Calculated properties

formula, space group, case, functional, remark, computed band-gap energy [eV], experimental value
chalcopyrite AlAgS2, -, -, HSE06@PBE, -, 3.16, "band gap 3.13 eV (single crystal, room-temperature gap)"
GaSc2YN4, Cm, same cell size and shape as YSc2InN4, GGA-PBE, -, 0.71, -
Ca5Cl2Br8, P4/n, -, GGA-PBE, -, 4.32, -
PtZrS2Se2, P3m1, applied [0001]–[1-100] shear of +2.25%, HSE06, -, 0.51, -
W4GaAlC2, P-6m2, "+1% uniaxial strain along [0001], other dimensions held", GGA-PBEsol, -, 0.00, -
Al6NiCoRu, Imm2, -, r²SCAN, -, 0.00, -
BiVLi2O6, R3, -, GW (G0W0 from PBE), -, 2.28, -
KGeBiBr2, P-6m2, external pressure of 1.5 GPa, r²SCAN, -, 0.00, -
AgTe3, Im-3m, -, GGA-PBEsol, -, 0.00, "AgTe3 (phase not stated): band gap 0 eV (a metal, no gap)"
SnZr2Pb3O9, P4/mmm, external pressure of 3 GPa, r²SCAN, -, 2.93, -
SnS, -, 2D form, HSE06@PBE, -, 1.77, -
PdPtRb4F12, R-3m, external pressure of 3 GPa, HSE06@PBE, -, 3.75, -
WMo3S3Se5, P3m1, +1.5% biaxial strain in the (0001) plane, PBE+D3(BJ), -, 0.58, -
InGaPAs, P3m1, -2.4% biaxial strain in the (0001) plane, GGA-PBEsol, -, 0.00, -
Cd2SeTe, P3m1, +2.25% biaxial strain in the (0001) plane, GGA-PBE, -, 0.24, -
ThSb2, P4/nmm, -, WC, -, 0.00, -
GaIn3SbAs3, Pmm2, +1% (001) biaxial strain, r²SCAN, -, 0.00, -
tetragonal TiPbO3, -, -, WC, -, 1.76, -
GeSe, -, "2D form, ΔL/L_0 = +2% along the in-plane direction orthogonal to a shortest lattice vector, other dimensions clamped", GGA-PBEsol, -, 0.90, -
NiPtTe2, R3m, -, r²SCAN+rVV10, -, 0.00, -
gamma-TaNO, -, -, SCAN, -, 2.56, "band gap 2.03 eV (powder, optical)"
SbVSe4, P-6m2, -0.5% [11-20] uniaxial strain, PBE+D3(BJ), -, 0.00, -
AlGaInAs3, Imm2, -0.5% [010] uniaxial strain, HSE06@PBE, -, 0.95, -
AlH3, Pnnm, -, HSE06@PBE, -, 4.25, "AlH3 (R-3c): optical gap 3.72 eV (powder, UV-vis diffuse reflectance absorption edge)"
2H-WTe2, P63/mmc, -, TASK, -, 1.07, "WTe2 (1T', 6-layer polytype): band gap 0.06 eV (quantum spin Hall monolayer on bilayer graphene/6H-SiC, ARPES)"
LaSnPb2, P4/mmm, -, GGA-PBEsol, -, 0.00, -
Au2In2SeS3, C2, -, r²SCAN+D3(BJ)-ATM, -, 1.67, -
Al2NP, P3m1, +2% (0001) biaxial strain, LDA, -, 0.00, -
InF3, R-3c, external pressure of 10 GPa, r²SCAN, -, 5.18, InF3 (R-3c) at ambient pressure: band gap 8.2 eV
In3B5N8, P3m1, -, GGA-PBEsol, -, 0.00, -
TiHfN, Cmmm, "(001) biaxial strain, ε_∥ = +3%, ε_⊥ = 0", vdW-DF-C09, -, 0.00, -
GaIn5As6, Cm, +3.6% (001) biaxial strain, HSE06, "doubtful: the step to a band edge, which was taken from another method's bands, may not hold here", 0.17, -